According to r2SCAN meta-GGA, Zr2Be2In (P-3m1) has a mean atomic volume of 18.3 Å3/atom. According to r2SCAN meta-GGA, Cd4B6O13 (I-43m) has a mean atomic volume of 10.3 Å3/atom. At the r2SCAN+rVV10 level, In4P4SZn (#160) shows a mean atomic volume of 24.4 Å3/atom. At the r2SCAN meta-GGA level, warwickite-type BGaMgO4 shows a mean atomic volume of 9.4 Å3/atom. According to revTPSS, Ag2MgSr2 (#15) has a mean atomic volume of 28.8 Å3/atom. At the r2SCAN meta-GGA level, Li8Pb3 (#166) shows a mean atomic volume of 18.9 Å3/atom. As measured, Li8Pb3 (R-3m) has a volume of 19.03 Å³/atom (diffraction). According to r2SCAN+rVV10, Gd2C (R-3m) has a mean atomic volume of 23.2 Å3/atom. According to r2SCAN meta-GGA, Zr2CuAl (Fm-3m) has a mean atomic volume of 18.4 Å3/atom. According to r2SCAN meta-GGA, HfS (#225) (NSP calculation) has a mean atomic volume of 17.1 Å3/atom. According to HSE06 hybrid DFT, lanthanum orthoferrite (FeLaO3) has a mean atomic volume of 12.1 Å3/atom. In experiments on it, the volume is 12.10 Å³/atom (50 K, diffraction). At the r2SCAN meta-GGA level, tetragonal BaO4W shows a mean atomic volume of 16.8 Å3/atom. At the r2SCAN+rVV10 level, InN4PZn2 (#31) shows a mean atomic volume of 11.4 Å3/atom.